r2SCAN+D4 run on Ge1 Te4 Ti1 (space group Cmc21) finished: mode-averaged phonon linewidth normalized by frequency at 300 K in r2SCAN with van der Waals corrections = 1.5 %, lattice thermal conductivity anisotropy κ_max/κ_min at 300 K (dispersion-corrected r2SCAN) = 8.1, MFP below which phonons contribute 50% of κ_lat at 300 K (r²SCAN, BTE) = 32.3 nm, directionally averaged lattice thermal conductivity κl at 300 K for a monoisotopic composition (Peierls–Boltzmann equation, r2SCAN) = 3.05 W m⁻¹ K⁻¹, largest principal value of the lattice thermal conductivity tensor at 300 K from r²SCAN with van der Waals interactions = 6.1 W m⁻¹ K⁻¹, relative weight of four-phonon processes in the scattering of heat-conducting phonons at 300 K (r2SCAN Boltzmann transport) = 8 %
DFT (PBEsol) run on CoAlH6 (space group R-3) finished: enthalpy of formation = 0.04 eV per atom
HSE06 hybrid DFT run on LiTi2N3 (space group Immm) finished: calculated E_gap = 1.00 eV
r2SCAN+rVV10 run on lanthanum osmium iodide (La2Os2I) (space group R-3m) finished: enthalpy of formation = -0.66 eV per atom
r2SCAN+rVV10 run on tellurium(IV) oxide (space group Pmc21) finished: volume = 15.1 Å3/atom [experiment: TeO2 (P41212): volume 14.66 Å³/atom (diffraction)]
r2SCAN meta-GGA run on Ge1 La1 Ru2 Si1 (space group I4mm) finished: ρ(300 K) for 8 nm × 8 nm wire from r2SCAN = 21.3 μΩ-cm
DFT (PBEsol) run on 2H-niobium(IV) sulfide (space group P63/mmc), wavelength: 633, thickness: 10 finished: lowest plasma energy ħω_p over all polarisations = 2.53 eV, intermediate-to-maximum principal plasma frequency ratio = 1, R(633 nm) = 25 %, localised surface plasmon Q factor (−ε1/ε2) for 633 nm light = 0.00, L* value = 61, CIELAB a* = -1
r2SCAN meta-GGA run on CsTlSe (space group P63mc) finished: mass density = 5.66 g/cm^3, E_hull (compound itself excluded from the hull) = 57 meV/atom, E_coh = 2.64 eV per atom
r2SCAN+D4 run on mercury niobium vanadium oxide (HgNbVO6) (space group Cm) finished: volume = 12.8 Å3/atom
r2SCAN+D4 run on Cl2 La2 Si1 (space group R-3m), temperature: 300 finished: relative weight of four-phonon processes in the scattering of heat-conducting phonons at 300 K (r2SCAN Boltzmann transport) = 7 %, MFP below which phonons contribute 50% of κ_lat at 300 K (r²SCAN, BTE) = 44.1 nm
DFT (PBEsol) run on yttrium aluminum silicide (YAlSi2) (space group P-3m1) finished: magnetic moment per atom = 0.00 μ_B/atom
r2SCAN+rVV10 run on Zr4C2NH (space group R-3m) finished: energy width of the hyperbolic regime = 0.00 eV, metric chroma (C*) = 1, L* value = 75, CIELAB a* = 1, CIELAB b* = 0.00, lowest plasma energy ħω_p over all polarisations = 2.72 eV